1. Mg3S4Sr (P4/mmm, tetragonal): hybrid DFT (HSE06) theoretical band gap 3.17 eV
2. AcCsSe2 (P63/mmc, hexagonal): PBE0 theoretical band gap 4.00 eV
3. LiLu2RuO6 (P21/c), on the lattice of LiLa2RuO6: HISS theoretical band gap 3.41 eV
4. BiIn4Sb3 (P-43m, cubic): WC theoretical band gap 0.00 eV
5. Al2Ga3InP6 (Pmm2, orthorhombic): hybrid DFT (HSE06) theoretical band gap 2.08 eV
6. ordered GaTe0.5Se0.5 (P-6m2, hexagonal), uniaxial strain ε = -2.4% along [11-20]: HSE06+D3 theoretical band gap 1.23 eV; vs measured: GaTe0.5Se0.5 (alloy, monoclinic, C2/m): band gap = 1.8 eV (nanostructure, photoluminescence)
7. Te2O2I7F (P1): DD-r2SCANH theoretical band gap 2.21 eV
8. ordered Cd0.25Zn0.75Se0.25Te0.75 (Pmm2, orthorhombic): B1WC theoretical band gap 1.79 eV
9. Ni2PdSe4 (Cmmm, orthorhombic): DFT-PBEsol theoretical band gap 0.00 eV
10. B2CdO6Sr2 (C2/m, monoclinic): DFT-PBEsol theoretical band gap 3.19 eV
11. F6PbRb2Zn (Fm-3m, cubic): hybrid DFT (HSE06) theoretical band gap 5.47 eV
12. ordered In0.125Sc0.125Al0.75N (P3m1, trigonal): hybrid DFT (HSE06) theoretical band gap 2.63 eV
13. Hf2H4SeS3 (Cm): DFT (LDA) theoretical band gap 0.86 eV
14. O2Zr (Pca21, orthorhombic), [001], [010] shear strain component = +1.2%: ωB97X theoretical band gap 10.73 eV; vs measured: unstrained O2Zr (monoclinic, P21/c): band gap = 5.83 eV (direct)
15. ordered AlAs0.5Sb0.5 (P3m1, trigonal), under biaxial strain of -1.2% in the (10-10) plane: DFT (LDA) theoretical band gap 0.15 eV
16. Ag2Ti (P6/mmm, hexagonal): MS1 theoretical band gap 0.00 eV
17. LaOsSi3 (I4mm, tetragonal): optPBE-vdW theoretical band gap 0.00 eV
18. IrLi (P-6m2, hexagonal): DFT (r2SCAN) theoretical band gap 0.00 eV
19. RhScZn4 (F-43m, cubic), uniaxial strain ε = -1.2% along [001]: DFT (r2SCAN) theoretical band gap 0.40 eV
20. ZrHfGa6 (P4/mmm): hybrid DFT (HSE06) theoretical band gap 0.00 eV
21. ordered ZnS0.6Se0.2Te0.2 (R3m, rhombohedral): HSE12s theoretical band gap 1.24 eV
22. Cr3Si (Pm-3n, cubic), under biaxial strain of -3% in the (111) plane: DFT (LDA) theoretical band gap 0.00 eV; vs measured: unstrained Cr3Si (A15, Pm-3n): band gap = 0 eV (metallic, no gap)
23. NaAgO2 (C2/m): hybrid DFT (HSE06) theoretical band gap 2.34 eV
24. Ca2F2GeTe2 (P-4m2, tetragonal): LC-ωPBE theoretical band gap 5.27 eV
25. In5LaRh (P4/mmm, tetragonal): DFT-PBEsol theoretical band gap 0.00 eV; vs measured: band gap = 0 eV (a metal, no gap)
26. arsenopyrite-type IrN2, uniaxial strain ε = +2.4% along [010]: rev-vdW-DF2 theoretical band gap 0.52 eV
27. 2H-AlCuO2, under biaxial strain of -1.2% in the (11-20) plane: r2SCANh theoretical band gap 3.31 eV
28. YRh2Ga2C (Fmmm): DFT-PBEsol theoretical band gap 0.00 eV
29. KBr2 (C2/m), +3% biaxial strain in the (100) plane: AM05 theoretical band gap 2.03 eV
30. IrMoTiV (F-43m, cubic): hybrid DFT (HSE06) theoretical band gap 0.00 eV
31. Cs2K2P2Zn (R-3m, rhombohedral), under biaxial strain of -0.75% in the (11-20) plane: hybrid DFT (HSE06) theoretical band gap 1.63 eV
32. AuRhScZn (Pmmm, orthorhombic): HSEsol theoretical band gap 0.00 eV